Simulation summary

| compound | space group | theory | remark | result | measured |
|---|---|---|---|---|---|
| C4H12CuN10O8 | P21/c, No. 14 | hybrid DFT (HSE06) | - | theoretical minimum direct band gap 2.86 eV | - |
| HgLa7Br12 | R-3, No. 148 | hybrid DFT (HSE06) | - | theoretical minimum direct band gap 0.18 eV; theoretical electronic band gap E_g with SOC included 0.13 eV | - |
| ordered Zr0.5Ti0.5F3 | R-3m, No. 166 | r2SCAN+U | - | theoretical minimum direct band gap 1.52 eV | - |
| Pb2ZrTiO6 | R3m | hybrid DFT (HSE06) | - | theoretical minimum direct band gap 3.93 eV; theoretical electronic band gap E_g with SOC included 3.68 eV; theoretical smallest same-k valence-to-conduction gap with SOC 3.68 eV | - |
| SrPb2P2 | R-3m | hybrid DFT (HSE06) | - | theoretical minimum direct band gap 0.41 eV; theoretical electronic band gap E_g with SOC included 0.19 eV; theoretical smallest same-k valence-to-conduction gap with SOC 0.19 eV | - |
| Zn3TeO6 | R3, No. 146 | hybrid DFT (HSE06) | - | theoretical minimum direct band gap 3.28 eV; theoretical electronic band gap E_g with SOC included 3.25 eV; theoretical smallest same-k valence-to-conduction gap with SOC 3.28 eV | - |
| AgZnPO4 | P21/c | hybrid DFT (HSE06) | - | theoretical minimum direct band gap 3.67 eV; theoretical electronic band gap E_g with SOC included 3.56 eV | - |
| YBaKSi2O7 | P21/c, No. 14 | hybrid DFT (HSE06) | - | theoretical minimum direct band gap 6.49 eV; theoretical electronic band gap E_g with SOC included 6.49 eV | - |
| C8H15N3O2S | P-1, No. 2 | hybrid DFT (HSE06) | - | theoretical minimum direct band gap 4.18 eV; theoretical electronic band gap E_g with SOC included 4.15 eV | - |
| C16H13BrO4 | P-1, No. 2 | r2SCAN+rVV10 | - | theoretical minimum direct band gap 2.69 eV | - |
| AgCe2Cs3Se6 | C2/m, No. 12 | hybrid DFT (HSE06) | - | theoretical minimum direct band gap 1.55 eV; theoretical electronic band gap E_g with SOC included 1.45 eV | - |
| SnHg3O2F6 | P-3m1, No. 164 | r2SCAN+rVV10 | - | theoretical minimum direct band gap 2.42 eV; theoretical electronic band gap E_g with SOC included 2.17 eV | - |
| thortveitite-type In2Ge2O7 | C2/m | hybrid DFT (HSE06) | - | theoretical minimum direct band gap 3.86 eV; theoretical electronic band gap E_g with SOC included 3.86 eV | band gap = 4.43 eV |
| Nb2O2(Se2O5)(SeO3)2 | Pc | hybrid DFT (HSE06) | - | theoretical minimum direct band gap 3.73 eV; theoretical electronic band gap E_g with SOC included 3.70 eV | - |
| TiCa7N6 | Ibam, No. 72 | DFT (r2SCAN) | - | theoretical minimum direct band gap 1.98 eV | - |
| V2SiTe4 | P21/c, No. 14 | hybrid DFT (HSE06) | - | theoretical minimum direct band gap 1.26 eV; theoretical electronic band gap E_g with SOC included 1.18 eV | - |
| In2CaAs2 | P63/mmc, No. 194 | hybrid DFT (HSE06) | - | theoretical minimum direct band gap 0.56 eV; theoretical electronic band gap E_g with SOC included 0.55 eV | - |
| Nb2Sr3O8 | R-3m, No. 166 | DFT (r2SCAN) | - | theoretical minimum direct band gap 5.01 eV | - |
| Mg3ZnPo4 | P-43m | hybrid DFT (HSE06) | - | theoretical minimum direct band gap 1.46 eV; theoretical electronic band gap E_g with SOC included 0.63 eV; theoretical smallest same-k valence-to-conduction gap with SOC 0.63 eV | - |
| double perovskite PtCoLa2O6 | - | hybrid DFT (HSE06) | - | theoretical minimum direct band gap 3.31 eV; theoretical electronic band gap E_g with SOC included 3.24 eV | - |
| VKRb2Cl6 | C2/m, No. 12 | hybrid DFT (HSE06) | - | theoretical minimum direct band gap 3.14 eV | - |
| VZrSr2O6 | P-1, No. 2 | hybrid DFT (HSE06) | - | theoretical minimum direct band gap 2.55 eV | - |
| V2Mg3Si4O14 | C2/c, No. 15 | hybrid DFT (HSE06) | - | theoretical minimum direct band gap 3.06 eV | - |
| C12H8F3N3O | P-1, No. 2 | hybrid DFT (HSE06) | - | theoretical minimum direct band gap 3.74 eV; theoretical electronic band gap E_g with SOC included 3.71 eV | - |
| TiSrO3 | P63/mmc, No. 194 | hybrid DFT (HSE06) | - | theoretical minimum direct band gap 3.33 eV; theoretical electronic band gap E_g with SOC included 3.33 eV | TiSrO3 (Pm-3m): smallest direct gap = 3.85 eV (spectroscopic ellipsometry at room temperature); TiSrO3 (perovskite): band gap = 3.2 eV (approximate value) |
| Cd2CuCs3F9 | C2/m, No. 12 | hybrid DFT (HSE06) | - | theoretical minimum direct band gap 4.07 eV | - |
| RhNa5O4 | C2/m, No. 12 | DFT (r2SCAN) | - | theoretical minimum direct band gap 0.46 eV | - |
| SrTaAsO6 | P312 | hybrid DFT (HSE06) | - | theoretical minimum direct band gap 4.45 eV; theoretical electronic band gap E_g with SOC included 4.37 eV; theoretical smallest same-k valence-to-conduction gap with SOC 4.41 eV | - |
| V2CuBaO7 | Pnma, No. 62 | r2SCAN+U | - | theoretical minimum direct band gap 2.51 eV | - |
| CuCs3TeS9 | Cmce, No. 64 | hybrid DFT (HSE06) | - | theoretical minimum direct band gap 2.36 eV; theoretical electronic band gap E_g with SOC included 2.34 eV; theoretical smallest same-k valence-to-conduction gap with SOC 2.34 eV | - |
| Sm2LaTl3Te6 | C2/m, No. 12 | hybrid DFT (HSE06) | 4f levels left out | theoretical minimum direct band gap 1.89 eV; theoretical electronic band gap E_g with SOC included 0.96 eV; theoretical smallest same-k valence-to-conduction gap with SOC 1.72 eV | - |
| CrMgF5 | C2/c, No. 15 | hybrid DFT (HSE06) | - | theoretical minimum direct band gap 4.84 eV | - |